Simulation summary

Compound  Space group  System  Theory  Remark  top zone-centre optical mode [cm-1]  lab value
N₂SiZn  R3m, rhombohedral  ε_biax = -0.8% in the (0001) plane  PBEsol  without LO-TO splitting  1009  -
HfO₆TiZr  P3m1, trigonal  -  MACE-MPA-0 (machine-learned potential)  without LO-TO splitting  632  -
2H-CuInO₂  -  (0001) biaxial strain, ε∥ = -3.6%, ε⊥ = 0  PBEsol  without LO-TO splitting  773  unstrained CuInO2 (3-layer polytype, R-3m): highest zone-centre phonon = 678 cm⁻¹ (powder, Raman)
AgI₃Na₂  P-3m1, trigonal  -  PBEsol  without LO-TO splitting  179  -
BrCs₂F  Fm-3m, cubic  -  SevenNet-l3i5 (machine-learned potential)  without LO-TO splitting  95  -
FeMn₂Ni₅  Pmmm, orthorhombic  -  MEAM (force field)  without LO-TO splitting  306  -
LaHg2  P6/mmm  -1% biaxial strain in the (0001) plane  PBE  without LO-TO splitting  115  -
Ge₆SSe₂Te₃  C2/m, monoclinic  -  PET-OMat-S (machine-learned potential)  without LO-TO splitting  171  -